DFT results

[HSE06] Ga2AlN2P [P3m1, no. 156], external pressure of 10 GPa: theoretical E_gap = 0.00 eV
[MS-PBEl] C2H4O2SSe [Pc]: direction-averaged hole mass m_h (harmonic mean) = 1.881 m_0
[HSE06] Ir3PtPd3Al [C2/c, no. 15]: average DOS within approximately ±0.4 eV of the Fermi level = 0.669 states/eV per atom
[PBEsol] Ag3AsO4 [P-43n, no. 218], external pressure of 6 GPa: theoretical E_gap = 0.00 eV [observed: Ag3AsO4 (P-43n) at ambient pressure: band gap 1.55 eV (powder, diffuse reflectance)]
[LAK] MgHg2S3 [Cm, no. 8], Cm-ordered: electron effective mass = 0.14 m_0
[optB88-vdW] ReMoTe4, sheet: average DOS within approximately ±0.2 eV of the Fermi level = 0.462 states/eV per atom
[r2SCAN+D3(BJ)-ATM] BaSr3Pt4Te4 [C2/m, no. 12], uniaxially strained by +1% along [010]: strain energy E_s = 0.677 meV atom⁻¹, uniaxial stress (tension positive) = 0.874 GPa
[PBEsol] NaSbV4O12 [P-1], +3% biaxial strain in the (001) plane (remark: doubtful): direction-averaged hole mass m_h (harmonic mean) = 5.011 m_0